Ta2Ir5Co (Amm2), -1% biaxial strain in the (001) plane
functional: r²SCAN
atomic volume: 14.3 Å3/atom

molybdenum platinum selenide (MoPt2Se6) (C2/m)
functional: r²SCAN+rVV10
atomic volume: 22.7 Å3/atom

Ba2Zn4Si3GeO14 (Pm)
functional: PBEsol
atomic volume: 14.3 Å3/atom

intermetallic Ti3Pd2PtIn3 (P-62m)
functional: r²SCAN
atomic volume: 17.6 Å3/atom

α-selenium(IV) oxide, uniaxially strained by -2.4% along [100]
functional: PET-OMat-S+D3(BJ) (machine-learned potential)
atomic volume: 14.9 Å3/atom
experiment: unstrained SeO2 (P42/mbc): volume 14.75 Å³/atom (286 K, diffraction)

Ti2Ag (I4/mmm)
functional: EAM (force field)
atomic volume: 17.9 Å3/atom

calcium magnesium gold phosphide (Ca3Mg2Au2P4) (P-3m1)
functional: LDA
atomic volume: 20.2 Å3/atom

C8H5ClN4 (P-1)
functional: r²SCAN+D3(BJ)
atomic volume: 11.0 Å3/atom
experiment: volume 11.48 Å³/atom (187 K, diffraction)

NpPd2Si2 (I4/mmm), +2.4% biaxial strain in the (110) plane
functional: r²SCAN
remark: not the ground state
atomic volume: 17.7 Å3/atom

Pb2P3O10 (Cm)
functional: MACE-MPA-0 (machine-learned potential)
atomic volume: 14.6 Å3/atom

sodium beryllium zinc phosphide (NaBe2Zn2P3) (R3m), R3m chemical order, 50% hetero-pairs
functional: HSE06
atomic volume: 16.7 Å3/atom

MgGaF5 (P-1)
functional: PET-MAD-S 1.6 (machine-learned potential)
atomic volume: 12.2 Å3/atom